Calculated properties

According to PBEsol, Fe3Cu4Ga (space group No. 123) has a cell volume per atom of 12 Å³ per atom.
At the HSE06+BSE level, K2NiF4-type Cs2CdCl4 shows a binding energy of the first direct exciton of 0.932 eV, a lowest bright exciton energy of 3.987 eV and a BSE refractive index at 589 nm of 1.854.
According to r²SCAN, GaB4As4Sb (space group I-4) has a mass density of 5.510 g/cc, a mean nearest-neighbour distance of 2.141 Å, a cell parameter a of 7.970 Å, a unit cell dimension c of 5.071 Å and a mean nearest-neighbour (NN) distance of arsenic for a coordination number of 3 of 2.097 Å.
According to r²SCAN+SOC, MgLaAuGe2 (space group No. 119) has a cell volume per atom of 21 Å³ per atom.
According to r²SCAN+D3(BJ), Rb2HfClBr5 (space group No. 107) (remark: doubtful) has a mh* (harmonic average over directions) of 1.076 m0.
According to PBEsol, TaRhNi2 (space group No. 139) has a cell volume per atom of 13 Å³ per atom.
At the HSE06 level, Pd2CoAu (space group No. 123) shows a cell volume per atom of 15 Å³ per atom.
At the SG4 level, PbSn3Te2Se2 (space group No. 65) shows a maximum zone-centre phonon frequency ω_max of the modelled cell of 137.3 cm⁻¹.
According to r²SCAN+D3(BJ), C2N2 (space group No. 61) has a cell volume per atom of 16 Å³ per atom.
At the r²SCAN+D4 level, Ba2SrZn2 (space group No. 164) shows a DOS within ~0.2 eV of EF of 1.081 states/eV per atom.
At the r²SCAN level, hexagonal GaN ((11-20) in-plane biaxial strain of +1%) (remark: without LO-TO splitting) shows an ω_max(Γ) of 681 cm⁻¹. As measured, unstrained GaN (P63mc) has a highest zone-centre phonon of 692 cm⁻¹ (300 K, inelastic x-ray scattering).
According to PBEsol, Sn5GeSi4C2 (space group Cm) (-1% biaxial strain in the (001) plane) has a strain-induced change in total energy of 2.405 meV/atom and an average in-plane stress (σxx + σyy)/2 (tensile > 0) of -1.822 GPa.